DFT results

Nb2O5 (space group Pmmn) was studied in GGA-PBEsol, where its mean atomic volume equals 13.9 Å³ per atom. In experiments on Nb2O5 (C2/c), the volume is 11.91 Å³/atom (diffraction).
Within r2SCAN meta-GGA, Cd4ZnS3Se2 (space group Cm) is found to have a mean atomic volume of 25.4 Å³ per atom.
rhombohedral Bi2ScTiO6 (space group No. 146) was studied in GGA-PBEsol, where its mean atomic volume equals 12.7 Å³ per atom.
Within PET-OMat-S (machine-learned potential), FeSn2 (space group I4/mcm) (remark: not the ground state) is found to have a mean atomic volume of 19.2 Å³ per atom. When FeSn2 (I4/mcm) is measured, the volume is 18.92 Å³/atom (295 K, diffraction).
Within MACE-MPA-0 (machine-learned potential), rhombohedral Ag2NbAsO6 (space group No. 155) (remark: doubtful: it relaxed to a cell whose proportions differ from the given one's by over 8%) is found to have a mean atomic volume of 15.7 Å³ per atom.
ZnSiN2 (space group R3m) was studied in PET-MAD-S 1.6 (machine-learned potential), where its mean atomic volume equals 10.4 Å³ per atom.
Within r2SCAN meta-GGA, CuAu-ordered GaP0.5As0.5 is found to have a mean atomic volume of 21.5 Å³ per atom.
Within DFT-LDA, monoclinic In2AlGaN4 (space group No. 6) is found to have a mean atomic volume of 12.7 Å³ per atom.
tetragonal Sc2AlRu (space group No. 123) was studied in r2SCAN meta-GGA, where its mean atomic volume equals 17.6 Å³ per atom.
Ge was studied in GGA-PBE, where its mean atomic volume equals 24.0 Å³ per atom. In experiments on it, the volume is 22.63 Å³/atom (diffraction).
triclinic PbC2O4 (space group No. 2) was studied in rev-vdW-DF2, where its mean atomic volume equals 13.2 Å³ per atom.
Within PET-OMAD-S (machine-learned potential), cubic CdO (space group No. 225) is found to have a mean atomic volume of 13.0 Å³ per atom. As measured, it has a volume of 12.94 Å³/atom (diffraction).